DFT (PBE) gives Ca2TiCrO6 in P4/mmm a density of states within about 0.2 eV of the Fermi energy of 0.304 states/eV per atom, a spin polarization around the Fermi energy of 99.97 % and a maximum local spin moment of 1.566 Bohr magnetons.

DFT (r2SCAN) predicts that ZrGeN2 in P4/mmm has an atomic volume of 12.1 Å³ per atom.

DFT (PBEsol) predicts that Si₃Ge₂Sn in Imm2 (-1.6% uniaxial strain along [100]) has a longest Si bond length in the first coordination shell of 2.551 angstrom and a mean transverse strain ε_trans of 0.343 %.

DFT (PBEsol) predicts that Ni in Fm-3m has a density of states within about 0.2 eV of the Fermi energy of 1.649 states/eV per atom, an avg. Fermi velocity v_F of 2.857 10⁵ m/s, a spin polarization around the Fermi energy of -79.51 %, a maximum local spin moment of 0.628 Bohr magnetons and an E − E_bcc of -102.1 meV atom⁻¹. Measurements on it find an ordered moment of 0.6 μB (fcc, for Ni, 0 K, neutron diffraction).

MACE-MPA-0 (machine-learned potential) predicts that GeSiO₄ in C2 (+2.4% biaxial strain in the (001) plane, other dimensions held) has an energy relative to the unstrained structure of 3.911 meV atom⁻¹ and a mean in-plane stress σ_∥ (positive = tensile) of 1.526 GPa.

HSE06@PBE predicts that HfSnO₄ in Cmmm (+1.6% biaxial strain in the (010) plane) has a calculated bandgap of 3.85 eV.

MACE-MPA-0 (machine-learned potential) predicts that rutile titanium dioxide (on the lattice of MoO2) has a K_0 of 118 GPa. Experimentally, unstrained TiO2 (rutile, P42/mnm) has a bulk modulus of 215 GPa.

DFT (r2SCAN) gives rutile ruthenium dioxide a density of states within about 0.2 eV of the Fermi energy of 0.481 states/eV per atom and a relative energy vs. the Pa3̄ polymorph of -62.78 meV atom⁻¹.

DFT (PBE) predicts that NaLiS₂ in P6₃/mmc has a calculated bandgap of 0.94 eV.

r2SCAN+rVV10 gives ZrSeTe in P3m1 a density of states within about 0.2 eV of the Fermi energy of 0.094 states/eV per atom, a Voigt–Reuss–Hill shear modulus of 20.68 GPa, a Young's modulus (Voigt–Reuss–Hill average) of 50.32 GPa, a C11 of 91.06 GPa, a C12 of 19.65 GPa and a C13 of 9.45 GPa.

rev-vdW-DF2 gives cubic lanthanum scandate an atomic volume of 13.3 Å³ per atom. In the lab, LaScO3 (Pnma) shows a volume of 13.31 Å³/atom (diffraction).

DFT (PBEsol) predicts that ZrGeO₄ (zirconium germanate) in I4̄m2 (at 4 GPa) has a m_e* of 0.60 mₑ.

DFT (PBE) predicts that Pt₃Hg₃Ga₂ in Pm has an a of 5.087 angstrom, a unit cell dimension b of 4.024 angstrom, a unit-cell parameter c of 8.238 angstrom, a density of 13.14 g/cm3, a mean nearest-neighbour distance of 2.650 angstrom and an angle between the a and c axes of the conventional cell of 96.24 deg.

PET-MAD-S 1.6+D3(BJ) (machine-learned potential) predicts that ScInAlN₃ in Cm has a formation energy from the elements of -1.15 eV/atom.

DFT (PBE) predicts that SrBe₃O₄ in P6̄2c has an atomic volume of 10.4 Å³ per atom. In experiments on it, the volume is 10.21 Å³/atom (diffraction).

WC gives L10 TiGa (+2.4% biaxial strain in the (001) plane) a density of states within about 0.2 eV of the Fermi energy of 0.743 states/eV per atom and an avg. Fermi velocity v_F of 4.094 10⁵ m/s.

WC gives YScGa₄N₆ in Cm (+1.6% biaxial strain in the (100) plane) a calculated bandgap of 2.43 eV.

DFT (PBEsol) predicts that rock-salt indium phosphide in Fm3̄m has a density of states within about 0.2 eV of the Fermi energy of 0.519 states/eV per atom, an avg. Fermi velocity v_F of 7.573 10⁵ m/s, a Voigt–Reuss–Hill shear modulus of 40.69 GPa, a Young's modulus (Voigt–Reuss–Hill average) of 105.5 GPa, an energy relative to wurtzite of 176.4 meV atom⁻¹ and a polycrystalline Poisson's ratio ν (Hill average) of 0.297. Experiment gives InP (F-43m) a shear modulus of 33 GPa, a Young's modulus of 86 GPa and a Poisson's ratio of 0.36.

DFT (PBE) predicts that B₂NP in P3m1 (+2% biaxial strain in the (11-20) plane) has an a of 2.936 angstrom, a unit-cell parameter c of 4.968 angstrom, a density of 3.023 g/cm3, a mean nearest-neighbour distance of 1.711 angstrom, a minimum distance from P to its nearest neighbors of 1.863 angstrom and a longest P bond length in the first coordination shell of 2.024 angstrom.

PBE+D4 predicts that Al₆N₅P in P3m1 (remark: doubtful: it includes the strain energy of another functional's geometry) has a formation energy from the elements of -1.23 eV/atom.

DFT (PBEsol) gives ZrGe₃O₈ in P2/c (P2/c order with 25% unlike pairs) a density of 5.302 g/cm3, a mean nearest-neighbour distance of 1.915 angstrom, an a of 5.349 angstrom, a unit cell dimension b of 10.78 angstrom, a unit-cell parameter c of 5.430 angstrom and an angle between the a and c axes of the conventional cell of 119.0 deg.

PBE+D3(BJ) predicts that InGaSeTe in P6̄m2 (at 1 GPa) has a volume change of -3.213 %.

DFT (PBEsol) gives TaMnB₂ in Amm2 a net magnetic moment μ of 0.41 μ_B/atom.

r2SCAN+D3(BJ)-ATM predicts that La₂Ti₂O₇ (lanthanum dititanate) in Cmc2₁ (-0.5% biaxial strain in the (010) plane) has a calculated direct band gap of 3.379 eV. Experiment gives unstrained La2Ti2O7 (monoclinic perovskite, P21) a band gap of 3.8 eV.